Ga₃AlN₄ (P4̄3m, No. 215) / PBEsol (remark: without LO-TO splitting) / highest Γ-point phonon frequency 693 1/cm
TmV6GaGe5 (P-6m2) / PBE / formation energy from the elements -0.4 eV/atom
CaF2-type CoSi₂, external pressure of 3 GPa / r²SCAN / softest optical mode frequency at q = 0 (negative if unstable) 349.5 1/cm
GeSe, freestanding sheet, +3% uniaxial strain along the shortest lattice vector / LDA / E_strained − E_unstrained 4.790 meV/atom / 2D uniaxial stress σ (positive in tension) 1.308 N/m
B1 RbF / PBEsol / ⟨ε∞⟩ 2.143 / static refractive index n(0) averaged over directions 1.464 / birefringence Δn (ne − no) 0.000; vs observed: electronic permittivity 1.9 (table mostly at 300 K), refractive index 1.394 (at 750 nm)
Li2PNO2 (Cmc21), +3% biaxial strain in the (010) plane / HSE06@PBE / theoretical minimum vertical band gap 7.103 eV
Rb₃SbSe₄ (I4̄2m, No. 121) / PET-OMat-S (machine-learned potential) / bulk elastic modulus 12 GPa
antifluorite Rb₂Se, external pressure of 1 GPa / PBEsol / average volume per atom 40 Å³ per atom; vs observed: Rb2Se (Fm-3m) at ambient pressure: volume 42.97 Å³/atom (diffraction)